DFT results

1. SbVSe₄ [P2/m]: PBE+D3(BJ) energy of formation -0.39 eV per atom
2. TiMoS4 [P-6m2], neutral Mo-on-Ti antisite, 24-atom cell: optB88-vdW density of states within about 0.4 eV of the Fermi level 0.342 states/eV per atom
3. SnHfC₂ [Cm]: SCAN (remark: doubtful) mean electron mass 2.11 electron masses
4. rock-salt AgCl: PET-OMAD-S (machine-learned potential) longitudinal speed of sound in a polycrystal 3.297 km/s, transverse speed of sound in a polycrystal 1.163 km/s, elastic Debye temperature 144.6 K [lab value: longitudinal speed of sound 3.132 km/s (rock salt, 293 K, Hill average of single-crystal constants, ultrasonic pulse), transverse speed of sound 1.194 km/s (rock salt, 295 K, Hill average of single-crystal elastic constants, ultrasonic pulse), Debye temperature 183 K]
5. ordered Si₀.₅Ge₀.₅ [C2/c], (100) facet, hydrogen-terminated film, 9.6 Å thick: DFT-PBEsol electron affinity 3.59 eV
6. L10 ZnPt [P4/mmm], (110) facet, 8.1 Å thin film: DFT (LDA) work function 4.86 eV
7. FeCo, (001) slab, ~8 Å thick ({110} of the parent cubic lattice), outermost Fe replaced by Ru: DFT-PBE work function 4.89 eV
8. Cu₅Ir [C2/m], (100) facet, 6.3 Å thin film: DFT-PBEsol mean distance to the nearest neighbour 2.530 Å, distance between the film's outermost nuclei 4.210 Å, shortest distance between two atoms 2.516 Å
9. Ga₂MnS₄ [I-4], neutral gallium vacancy (VGa) (site 2 of 2), 35-atom cell, chemical potentials of the pure elements: DFT-PBEsol defect formation energy 3.67 eV
10. TiSnSe [P3m1]: DFT (r2SCAN) energy of formation -0.57 eV per atom
11. α-CoNaO₂, (11-20) facet, 5.8 Å thin film: r²SCAN+rVV10 electron affinity 3.15 eV
12. ordered Zr₀.₅Ti₀.₅S₂ [P2₁/m], (010) facet, 5.5 Å thin film: PET-OMat-S (machine-learned potential) surface energy 0.64 J/m²
13. polar orthorhombic ZrO₂, (100) facet, 7.9 Å thin film: DFT (LDA) (remark: doubtful: it includes the strain energy of another functional's geometry) surface energy 1.64 J/m² [lab value: ZrO2 (monoclinic, P21/c): mean surface energy 3.4 J/m² (surface enthalpy, anhydrous surface, averaged over facets, calorimetry on nanoparticles)]
14. YLaO₃ [Cm], nitrogen incorporated on the oxygen sublattice (NO) (next to 1 La and 2 Y), with 11.1% nitrogen: DFT-PBE lattice constant a 13.64 Å, lattice constant b 3.793 Å, lattice constant c 9.270 Å, mean distance from the doped site to its 3 nearest neighbours 2.350 Å, change in volume per atom 1.337 %
15. Y2TiAlN4 [P-42m]: DFT (r2SCAN) (remark: doubtful: it includes the strain energy of another functional's geometry) energy of mixing from Y3AlN4 and Ti3AlN4 in the P-43m structure 49.64 meV/atom
16. Sb4Se3Te3 [P-1], Pb substituting for Sb (site 2 of 2), 1 in 12: LAK (remark: doubtful: it includes the strain energy of another functional's geometry) substitution energy -0.71 eV
17. Al₅GaAs₅P [Cm]: DFT (r2SCAN) (remark: doubtful: it includes the strain energy of another functional's geometry) energy of formation -0.27 eV per atom
18. FeCu [R-3m], (11-20) facet, 6.2 Å thin film: DFT-PBEsol density of states within about 0.2 eV of the Fermi level 0.871 states/eV per atom, spin polarisation near the Fermi level -62.12 %, largest spin moment on one atom 2.830 μB
19. TiPBr [P3m1], free-standing 2D crystal, N = 2 layers: rVV10 (remark: doubtful) ionization potential 5.27 eV
20. tetragonal WCaO₄, (001) facet, 8.6 Å thin film: PET-OMat-S (machine-learned potential) surface energy 0.41 J/m²
21. HgNa₂O₂, (110) slab, thickness ~7 Å, Pb replacing the outermost Hg atoms: hybrid DFT (HSE06) computed smallest direct gap 2.345 eV
22. HfSeTe [P3m1]: MACE-MPA-0 (machine-learned potential) (remark: doubtful: it includes the strain energy of another functional's geometry) energy of formation -1.08 eV per atom
23. Zn2SSe [P-4m2], neutral Se-on-S antisite, 32-atom cell: DFT-PBE mean outward shift of the defect site's first shell of neighbours 0.090 Å, largest shift of a host atom 0.090 Å
24. SnAg₃ [R-3m]: PET-MAD-S 1.6 (machine-learned potential) volume 19.0 Å³ per atom [lab value: SnAg3 (Pmmn): volume 18.49 Å³/atom (diffraction)]
25. MoCoSi [F-43m], V substituting for Mo, 1 in 8: DFT-PBEsol (remark: doubtful) density of states within about 0.4 eV of the Fermi level 0.989 states/eV per atom, spin polarisation near the Fermi level 21.91 %
26. Ni₂BaP₂ [I4/mmm], (101) facet, 7.5 Å thin film: WC (remark: doubtful: it includes the strain energy of another functional's geometry) surface energy 1.10 J/m²
27. Na2MnCoAs2 [P-4m2], neutral Co vacancy, 24-atom cell: DFT-PBEsol (remark: doubtful) mean outward shift of the defect site's first shell of neighbours 0.010 Å, largest shift of a host atom 0.066 Å
28. VScSiGe [Pmc2₁]: PET-OMAD-S (machine-learned potential) volume 15.5 Å³ per atom
29. CdZnMg₆S₈ [P-1]: DFT (r2SCAN) mean distance from Cd to its 6 nearest neighbours 2.668 Å
30. SbAsTa₂O₈ [P1]: DFT (LDA) (remark: doubtful: it includes the strain energy of another functional's geometry) energy of formation -2.45 eV per atom
31. RbBr [Pm-3m]: HSE06@PBE computed smallest direct gap 5.799 eV [lab value: RbBr (Fm-3m): band gap 7.2 eV]
32. linzhiite (FeSi₂): DFT-PBE lattice constant a 2.703 Å, lattice constant c 5.139 Å [lab value: a = 2.694 Å (α)]